Calculated properties

Task: estimate the HSEsol result for O₈ScTa₂Y (P2).
Answer: calculated bandgap 5.82 eV

Q: What does DFT (r2SCAN) give for wurtzite GeC (P63mc)?
A: The calculated bandgap is 2.70 eV.

Task: estimate the PBE+D3(BJ) result for AlInGa2P4 (I-42m).
Answer: calculated bandgap 1.50 eV

Task: estimate the rev-vdW-DF2 result for Br₂MnS₂Ti (Pmm2).
Answer: calculated bandgap 0.00 eV

Task: estimate the HSE06@PBE result for the (10-10) surface of wurtzite ZnSe (P63mc) (3.4 Å film).
Answer: calculated bandgap 3.30 eV
Experimentally, bulk ZnSe (wurtzite, P63mc) has a band gap of 2.8 eV (300 K, direct).

Q: What does DFT (r2SCAN) give for Ge₃Si₂Sn (Cmc2₁)?
A: The calculated bandgap is 0.49 eV.

Task: estimate the HSE06@PBE result for a sheet of MoSeTe (P-3m1) (3 layers).
Answer: calculated bandgap 0.90 eV

Task: estimate the DFT (PBEsol) result for LiZn₃ (P6₃/mmc).
Answer: calculated bandgap 0.00 eV

Task: estimate the DFT (PBEsol) result for a sheet of Pb8SeS7.
Answer: calculated bandgap 1.44 eV

Q: What does DFT (r2SCAN) give for Ge₂Sn (112̄0) (P3̄m1) (4.2-Å-thick slab passivated with hydrogen)?
A: The calculated bandgap is 1.93 eV.

Q: What does HSE03 give for Cd₂O₆SnTi (R3)?
A: The calculated bandgap is 3.49 eV.

Q: What does HSE06@PBE give for a sheet of BiInSe2Te (R3m) (3 layers)?
A: The calculated bandgap is 0.94 eV.

Q: What does DFT (PBE) give for MnP-type PtSi (001) (film 6.0 angstroms in thickness)?
A: The calculated bandgap is 0.00 eV.
As measured, bulk PtSi (B31, Pnma) has a band gap of 0 eV (a metal, no gap).

Q: What does PBEsol+D3(BJ) give for LiBa3N (P63/mmc)?
A: The calculated bandgap is 0.00 eV.

Task: estimate the r2SCAN+D3(BJ) result for Al₃AsP₂ (P3m1).
Answer: calculated bandgap 1.68 eV

Q: What does DFT (PBE) give for Br₂Cs₂I₄Sn (110) (Imm2) (film 20.6 angstroms in thickness)?
A: The calculated bandgap is 0.66 eV.
As measured, Br2Cs2I4Sn (alloy, Fm-3m) has an optical gap of 1.4 eV (film, UV-vis-NIR absorption edge).